Calculations on NbMoSe4 (Cm) with rev-vdW-DF2 yield a volume of 21.0 Å³ per atom.
Calculations on SrCuO4 (P-1) with PBEsol yield a volume of 12.9 Å³ per atom.
Experiment gives ZrOS (P213) a volume of 15.40 Å³/atom (diffraction). With rev-vdW-DF2, we obtain for ZrOS (P63mc) a volume of 16.0 Å³ per atom.
With PBEsol, we obtain for Sc<sub>4</sub>Cu<sub>3</sub>AuGa<sub>4</sub> (Pm) a volume of 16.5 Å³ per atom.
Calculations on RuNiGeSi (P2<sub>1</sub>) with PBEsol yield a volume of 12.6 Å³ per atom.
Calculations on V<sub>2</sub>PdAu<sub>5</sub> (I4/mmm) with r²SCAN yield a volume of 16.7 Å³ per atom.
With PBEsol, we obtain for Bi<sub>2</sub>Sb<sub>6</sub>Te<sub>9</sub>S<sub>3</sub> (Pm) a volume of 31.5 Å³ per atom.
With rVV10, we obtain for HfZr<sub>2</sub>S<sub>3</sub>Se<sub>3</sub> (R3) a volume of 24.4 Å³ per atom.
Calculations on PbCdSTe (R3m) with PBEsol yield a volume of 26.2 Å³ per atom.
Calculations on BaCaCdPBi (Cmc2<sub>1</sub>) with SevenNet-0 (machine-learned potential) yield a volume of 31.2 Å³ per atom.
With WC, we obtain for La<sub>2</sub>Zn<sub>6</sub>SiGe (Amm2) a volume of 18.4 Å³ per atom.
In the lab, BaZrO3 (Pm-3m) shows a volume of 14.73 Å³/atom (diffraction). Calculations on BaZrO<sub>3</sub> (I4/mcm) with HSE06 yield a volume of 14.7 Å³ per atom.